Calculated properties

Crystal, Space group, Case, observed, Functional, Remark, Result
CaMn2Si4O12, C2, -, -, r2SCAN+rVV10, -, calculated band gap 0.85 eV
Mg2Ni3P, R-3m, -, -, PW91, -, electronic DOS in a window of about ±0.2 eV centered on the Fermi energy 0.521 states/eV per atom
HfSiO4, No. 216, -, HfSiO4 (I41/amd): highest zone-centre phonon = 1018 cm⁻¹ (Raman spectroscopy), MACE-MPA-0 (machine-learned potential), without LO-TO splitting, top zone-centre optical mode 1001 cm-1
Zr2SSe3, No. 156, -, -, GFN1-xTB (tight binding), doubtful: it relaxed to a cell whose proportions differ from the given one's by over 8%, lowest zone-center optical phonon frequency (negative if imaginary) 23.98 cm-1
Pb2TiO6, No. 21, -, -, DFT-HSE06, -, calculated band gap 2.91 eV
Sn2TiSi3O12, No. 3, "(100) biaxial strain, ε_∥ = +2%, ε_⊥ = 0", -, DFT-PBEsol, -, CBM effective mass 0.91 m₀
ZrHfS4, No. 164, +2.4% (0001) biaxial strain, -, PBE+D3(BJ), -, lattice parameter along the a axis 3.703 Å; lattice constant c 22.71 Å; mass density 4.900 g/cm^3; average nearest-neighbor distance ⟨d_NN⟩ 2.565 Å; distance from zirconium to the closest atom in its first coordination shell 2.571 Å; largest Zr–ligand distance in the first coordination shell 2.571 Å
Ir4ScSr, No. 216, +4.5% (001) biaxial strain, -, SevenNet-l3i5 (machine-learned potential), -, volume per atom 18.6 A^3/atom
Al4MoTi, No. 13, -, -, DFT-PBEsol, -, formation enthalpy -0.23 eV/atom
AlYScN3, No. 156, -, -, DFT-PBEsol, -, lowest zone-center optical phonon frequency (negative if imaginary) 61.35 cm-1; average high-frequency dielectric constant 6.543
Ge3C, No. 31, -, -, DFT-PBE, -, lowest zone-center optical phonon frequency (negative if imaginary) 64.26 cm-1
TiGa2O5, No. 15, -, -, PBE0, -, calculated min. direct gap 4.935 eV
Ag2LiNaSe2, No. 99, -, -, DFT (LDA), doubtful: the gap is so narrow that the bands may be crossed or inverted, calculated min. direct gap 0.026 eV
MgCaAsI, No. 25, -, -, LAK, -, calculated min. direct gap 1.997 eV
Hf2CN, No. 166, +3% (11-20) biaxial strain, -, PET-MAD-S 1.6 (machine-learned potential), -, strain energy per atom 31.44 meV/atom; mean in-plane stress σ_∥ (positive = tensile) 13.49 GPa
In2CdGeO6, No. 187, external pressure of 7.5 GPa, -, DFT-r2SCAN, -, relative volume variation -5.049 %